Calculated properties

compound  symmetry  case  theory  remark  highest optical phonon frequency at Γ [cm-1]  observed
α-BeCl2  Ibam  -  PBE+D3  without LO-TO splitting  678  -
CaZrPt4  F-43m  -  PET-OMat-S (machine-learned potential)  without LO-TO splitting  240  -
PbSn  Pmma  -  DFT-PBEsol  without LO-TO splitting  167  -
In2Ga3Sb3N8  Pm  -  PET-OMAD-S (machine-learned potential)  without LO-TO splitting  759  -
MoSn3S8  R-3m  -  PET-OMat-S (machine-learned potential)  not the ground state; without LO-TO splitting  300  -
LiTl2InF6  Fm-3m  uniaxially strained by -1% along [001]  DFT-PBE  without LO-TO splitting  452  -
GaAlAsSb  P3m1  +1.6% [0001] uniaxial strain, lateral dimensions fixed  PET-OMAD-S (machine-learned potential)  without LO-TO splitting  314  -
NbZrGe2O8  P-4m2  -  MACE-MPA-0 (machine-learned potential)  without LO-TO splitting  680  -
Sc2Se2Te  R3m  -  DFT (LDA)  without LO-TO splitting  279  -
C54 TiSi2  Fddd  at a pressure of 6 GPa  DFT-PBEsol  without LO-TO splitting  466  -
LiRh  P-6m2  -1% biaxial strain in the (0001) plane  DFT (LDA)  without LO-TO splitting  468  -
rock-salt TlCl  Fm-3m  -  DFT-PBEsol  without LO-TO splitting  82  TlCl (Pm-3m): zone-centre TO phonon 63 cm⁻¹ (infrared reflectivity oscillator fit)
4H-SiC  P63mc  at a pressure of 5 GPa  DFT-PBEsol  without LO-TO splitting  926  SiC (3-layer polytype, F-43m) at ambient pressure: highest zone-centre phonon 795 cm⁻¹ (Raman)
Al4P2AsSb  Pmm2  +1.5% [100] uniaxial strain, lateral dimensions fixed  DFT-PBE  without LO-TO splitting  383  -
Cu2GaAlTe4  I-4  -  PET-OMat-S (machine-learned potential)  without LO-TO splitting  292  -
CuAu-I ordered In0.5Ga0.5As  P-4m2  +1.6% (001) biaxial strain  DFT (LDA)  without LO-TO splitting  239  -
Nb3AsP2  Cm  -  PET-MAD-S 1.6 (machine-learned potential)  without LO-TO splitting  376  -
W2Mo  P-3m1  -  DFT-PBEsol  without LO-TO splitting  231  -
AuLi2AsSe4  P-42m  -  DFT-PBEsol  without LO-TO splitting  359  -
ZrO2  Pca21  -  DFT-PBEsol  without LO-TO splitting  712  ZrO2 (monoclinic, P21/c): highest zone-centre phonon 757 cm⁻¹ (highest Raman-active mode, Raman spectroscopy)
InAlPBi  R3m  -  DFT-PBEsol  without LO-TO splitting  403  -
Ru  -  +1% (0001) biaxial strain  GFN1-xTB (tight binding)  without LO-TO splitting  200  -
Ga4TeSe2S  R3m  -  PET-OMat-S+D3(BJ) (machine-learned potential)  without LO-TO splitting  306  -
fluorite CdF2  -  -  r2SCAN+D4  without LO-TO splitting  316  highest zone-centre phonon 315 cm⁻¹ (300 K, Raman scattering)